Q: What does SevenNet-l3i5 (machine-learned potential) give for ordered Hf<sub>0.5</sub>Ti<sub>0.5</sub>C (space group Pmmn, no. 59)?
A: The V/N is 11.4 Å3/atom.

Task: estimate the PET-MAD-S 1.6 (machine-learned potential) result for C1 Li1 (space group Immm, no. 71) (+1.5% uniaxial strain along [001]).
Answer: V/N 11.9 Å3/atom
In experiments on unstrained C1 Li1 (Immm), the volume is 11.99 Å³/atom (diffraction).

Q: What does rSCAN give for ordered Hf<sub>0.5</sub>Zr<sub>0.5</sub>N (space group P4/mmm, no. 123) (at 6 GPa)?
A: The V/N is 11.5 Å3/atom.

Task: estimate the DFT (PBEsol) result for Si4 Ta1 Ti1 (space group F222, no. 22).
Answer: V/N 14.1 Å3/atom

Task: estimate the SevenNet-0 (machine-learned potential) result for N3 Nb1 Ti2 (space group P-3m1, no. 164) (-1.2% biaxial strain in the (0001) plane).
Answer: V/N 10.0 Å3/atom

Q: What does EAM (force field) give for Re1 W1 (space group R-3m, no. 166) (at 16 GPa)?
A: The V/N is 14.2 Å3/atom.

Task: estimate the MACE-MPA-0 (machine-learned potential) result for Si3 Ti3 W2 (space group P6<sub>3</sub>/mcm, no. 193).
Answer: V/N 15.3 Å3/atom

Q: What does DFT (PBE) give for silicon carbide (space group Amm2, no. 38) (+2% biaxial strain in the (001) plane)?
A: The V/N is 11.5 Å3/atom.
In the lab, unstrained SiC (R3m) shows a volume of 10.35 Å³/atom (diffraction).

Task: estimate the DFT (PBE) result for ordered Si<sub>0.5</sub>Sn<sub>0.5</sub> (space group Fm-3m, no. 225).
Answer: V/N 22.9 Å3/atom

Q: What does DFT (PBE) give for Al1 As1 I1 Na1 (space group Fmmm, no. 69) (+1% biaxial strain in the (010) plane)?
A: The V/N is 28.5 Å3/atom.

Q: What does PET-MAD-S 1.6 (machine-learned potential) give for Li4AlTaO6 (space group Amm2)?
A: The V/N is 10.5 Å3/atom.

Q: What does DFT (r2SCAN) give for FeSi-type cobalt monogermanide?
A: The V/N is 12.4 Å3/atom.